Calculated properties

Compound & Symmetry & Functional & Result & experiment \\
\hline
B3 BeTe & - & r²SCAN & Voigt–Reuss–Hill shear modulus 42.41 GPa; Hill-averaged Young's modulus 102.9 GPa; C$_{11}$ 101.4 GPa; C$_{12}$ 38.92 GPa; C$_{44}$ 52.04 GPa & BeTe (F-43m): C11 89 GPa (film, Raman frequencies of folded acoustic phonons) \\
Nb2N & P42/mnm & PBEsol & N(E) within ~0.2 eV of E$_F$ 0.709 states/eV per atom & - \\
hexagonal MgGeSe$_2$ & P6$_3$mc & rVV10 & m$_h$* (harmonic average over directions) 0.838 m_e; Voigt–Reuss–Hill shear modulus 7.94 GPa; Hill-averaged Young's modulus 22.21 GPa; C$_{11}$ 52.54 GPa; C$_{12}$ 37.47 GPa & - \\
rhombohedral NaAg$_2$TlCl$_6$ & R3 & PET-OMat-S (machine-learned potential) & bulk modulus K 27 GPa & - \\